DFT results

## Fe₄CoNi [Pm]
DFT-PBEsol results
shortest Ni nearest-neighbour distance: 2.429 Å
distance from nickel to the furthest atom in its first coordination sphere: 2.814 Å

## CoNi₄Si₁₀ [I4/mmm], +2% biaxial strain in the (001) plane
PET-OMat-S (machine-learned potential) results
average volume per atom: 13.3 Å³ per atom

## Ge, at 1.5 GPa
DFT (LDA) results
lattice constant a: 5.581 Å
average nearest-neighbor distance ⟨dNN⟩: 2.417 Å
average nearest-neighbor distance at the 4-coordinate Ge site: 2.417 Å
observed: Ge (Fd-3m) at ambient pressure: a = 5.66 Å

## Na₂TaNbO₆ [R3]
DFT-PBE results
remark: doubtful: the k-points may have missed a band edge, or a crossing of bands
average electron effective mass: 2.92 mₑ

## TmNiAs [F-43m]
PET-OMat-S (machine-learned potential) results
Hill shear modulus: 63.81 GPa
VRH-averaged elastic modulus E: 160.2 GPa
elastic stiffness constant C11: 206.8 GPa
elastic stiffness constant C12: 60.54 GPa
elastic stiffness constant C44: 58.26 GPa
Voigt-Reuss-Hill Poisson ratio ν_VRH: 0.256

## TaWSe2Te2 [P3m1], +3% biaxial strain in the (0001) plane, other dimensions held
rev-vdW-DF2 results
average nearest-neighbor distance ⟨dNN⟩: 2.667 Å
shortest W nearest-neighbour distance: 2.601 Å
distance from tungsten to the furthest atom in its first coordination sphere: 2.759 Å

## InGa₂Al₃Sb₆ [Pm]
PET-OMat-S+D3(BJ) (machine-learned potential) results
Hill shear modulus: 26.42 GPa
VRH-averaged elastic modulus E: 67.50 GPa

## LaAs₃O₈ [Cm]
HSE06@PBE results
theoretical band gap: 3.68 eV

## CdZn₂O₃ [Cmc2₁], +1% biaxial strain in the (001) plane
DFT-PBE results
lattice constant a: 3.413 Å
unit cell dimension b: 18.01 Å
c-axis length: 5.436 Å
crystal density: 5.788 g/cm^3
average nearest-neighbor distance ⟨dNN⟩: 2.041 Å
shortest O nearest-neighbour distance: 1.987 Å

## CsCaBr₂I [Pmma]
DFT-PBE results
remark: without LO-TO splitting
highest optical phonon frequency at Γ: 184 1/cm

## TaNbCN [P3m1], +0.5% biaxial strain in the (0001) plane
DFT-PBE results
average DOS within approximately ±0.2 eV of the Fermi level: 0.420 states/eV per atom
average vF: 4.512 10⁵ m/s
ΔE vs. the undeformed cell: 1.059 meV atom⁻¹
half-trace of the in-plane stress tensor (compression negative): 3.275 GPa

## SnGeSi₁₀ [Cm]
PET-OMat-S (machine-learned potential) results
Hill shear modulus: 52.48 GPa
VRH-averaged elastic modulus E: 128.1 GPa
Voigt-Reuss-Hill Poisson ratio ν_VRH: 0.221
estimated Vickers hardness (empirical correlation): 7.924 GPa
aggregate compressional wave velocity VP: 6.981 km/s
polycrystalline transverse sound velocity: 4.180 km/s